When tungsten(IV) oxide (P4_2/mnm) is calculated with r2SCAN+U, the average volume per atom is 11.7 Å^3/atom. In the lab, WO2 (P21/c) shows a volume of 11.09 Å³/atom (diffraction).